Computed values

Calculations on rutile GeO2 (space group P42/mnm) (-1% uniaxial strain along [001]) with HSE06 hybrid DFT yield a calculated minimum direct band gap of 3.811 eV. When unstrained GeO2 (rutile, P42/mnm) is measured, the band gap is 4.68 eV (10 K, optical absorption).